DFT results

CaMg2 [P63/mmc]
functional: DFT (LDA)
volume: 26.4 Å³ per atom
experimental value: volume = 28.74 Å³/atom (293 K, diffraction)

LaAu₂B₂ [I4/mmm]
functional: DFT (PBEsol)
volume: 15.5 Å³ per atom

hexagonal close-packed Re, at a pressure of 2 GPa
functional: PET-OMAD-S (machine-learned potential)
volume: 14.5 Å³ per atom
experimental value: Re (P63/mmc) at ambient pressure: volume = 14.71 Å³/atom (diffraction)

wurtzite BP [P6₃mc]
functional: DFT (r2SCAN)
volume: 11.6 Å³ per atom
experimental value: BP (F-43m): volume = 11.68 Å³/atom (diffraction)

rock-salt NaI
functional: DFT (PBEsol)
volume: 32.8 Å³ per atom
experimental value: volume = 33.90 Å³/atom (diffraction)

CaBGeH [P3m1]
functional: PET-OMAD-S (machine-learned potential)
volume: 12.9 Å³ per atom

KYSe₂ [R3̄m]
functional: PET-OMAD-S (machine-learned potential)
volume: 28.1 Å³ per atom

zinc-blende AlAs
functional: DFT (PBE)
volume: 23.9 Å³ per atom
experimental value: volume = 22.67 Å³/atom (diffraction)

Al₄PN₃ [P4̄3m]
functional: DFT (PBEsol)
volume: 12.6 Å³ per atom

LiO₃Br [R3m]
functional: PBE+D3
volume: 16.1 Å³ per atom

Li₃AgCl₄ [Pm3̄m]
functional: r2SCAN+D3(BJ)
volume: 18.2 Å³ per atom

hexagonal InN, at a pressure of 10 GPa
functional: r2SCAN+D3(BJ)
volume: 14.6 Å³ per atom
experimental value: InN (P63mc) at ambient pressure: volume = 15.39 Å³/atom (diffraction)